First-principles data

Ti2CN [Pmmn], neutral C-on-N antisite, 32-atom cell by DFT-PBEsol => DOS within ~0.4 eV of EF 0.261 states/eV per atom
intermetallic NiPt [P-6m2, No. 187] by vdW-DF-cx (remark: doubtful: it includes the strain energy of another functional's geometry) => formation energy from the elements 0.01 eV atom⁻¹; vs experiment: NiPt (P4/mmm): formation enthalpy = -0.096 eV/atom (298 K, calorimetry)
MgZnSe2 [P3m1], neutral H interstitial, 36-atom cell, from the pure elements by MACE-MPA-0 (machine-learned potential) => formation enthalpy 1.30 eV
cesium dichloroiodide(11-20) [R-3m, No. 166], 6.0 Å film by DFT (LDA) => ⟨dNN⟩ 2.757 Å, slab thickness between the outermost nuclei 3.384 Å, separation of the closest pair of atoms 2.541 Å